DFT results

DFT (PBEsol) gives the Ag1 Ca2 Zn1 (010) surface [Amm2] (film thickness 8.1 Å) a WF of 3.17 eV. DFT (PBE) predicts that the rock-salt ZrC (110) surface (film thickness 6.7 Å) has a WF of 3.03 eV. As measured, ZrC (Fm-3m) has a work function of 3.8 eV. DFT (PBE) predicts that the (110) surface of MoSi2-type Ti2Zn [I4/mmm] (10.6 Å film) has a WF of 4.23 eV. DFT (PBE) predicts that the (010) surface of NiCuAl [Cm] (6.8 Å film) has a WF of 4.39 eV. DFT (PBEsol) predicts that the L12 Fe₃Pt (111) surface (film thickness 6.4 Å) has a WF of 5.01 eV. DFT (PBE) predicts that the Fe1 Si2 (111) surface [Fm-3m] (film thickness 9.3 Å) has a WF of 4.85 eV. In the lab, Fe1 Si2 (Cmce) shows a work function of 4.7 eV (film, ultraviolet photoelectron spectroscopy). DFT (r2SCAN) gives a 2D form of Nb1 S4 W1 a WF of 6.05 eV. DFT (PBE) gives the zinc-blende BP (110) surface (film thickness 4.8 Å) a WF of 5.84 eV. DFT (PBE) predicts that the Re1 Ru1 Ta2 (110) surface [Fm-3m] (film thickness 9.0 Å) has a WF of 4.70 eV. DFT (PBE) gives the (110) surface of B2 CoTi [Pm-3m] (8.4 Å film) a WF of 4.10 eV. DFT (PBE) gives the hexagonal WC (11-20) surface (film thickness 10.2 Å) a WF of 4.65 eV. When WC (P-6m2) is measured, the work function is 4.3 eV (approximate value). DFT (PBE) predicts that the dhcp Pd (0001) surface (film thickness 6.8 Å) has a WF of 5.21 eV. Experiment gives Pd (Fm-3m) a work function of 5.33 eV (from a review of measurements). DFT (PBE) gives the C11b NbSi₂ (100) surface (film thickness 8.2 Å) a WF of 4.45 eV. As measured, NbSi2 (P6222) has a work function of 4.2 eV. DFT (PBE) gives the Al1 Co1 Cu1 (110) surface [F-43m] (film thickness 7.9 Å) (remark: doubtful: the cells may differ in a second way, such as a distortion that only some of them made, so their differences needn't come from the stated change) a WF of 4.08 eV. revPBE predicts that the (010) surface of HfZrN2 [C2/m] (6.5 Å film) has a WF of 2.60 eV. DFT (PBE) predicts that the Ir1 Ru1 (11-20) surface [R-3m] (film thickness 8.1 Å) has a WF of 4.54 eV. DFT (r2SCAN) predicts that the Sb2 Ti1 (101) surface [I4/mcm] (film thickness 10.8 Å) has a WF of 4.32 eV. DFT-LDA gives the (001) surface of rock-salt YS [Fm-3m] (16.4 Å film) a WF of 2.74 eV. DFT (PBEsol) gives the Al4 Ba1 (100) surface [I4/mmm] (film thickness 6.8 Å) a WF of 3.68 eV. DFT-LDA predicts that the (11-20) surface of NiPd [R-3m] (3.9 Å film) has a WF of 5.10 eV. RPBE+SOC predicts that the Pt1 Si2 Ti1 (100) surface [Pmn2₁] (film thickness 8.1 Å) has a WF of 4.24 eV. DFT (PBE) predicts that a (0001) film of TaCo3 (about 10 Å thick) has a WF of 4.65 eV. DFT (PBEsol) predicts that the fcc Au (001) surface (film thickness 4.2 Å) has a WF of 5.45 eV. In the lab, it shows a work function of 5.47 eV (fcc, single crystal, (001) face). DFT (PBE) gives the Ge2 Ni1 Pd1 (100) surface [Pmn2₁] (film thickness 7.0 Å) a WF of 4.51 eV.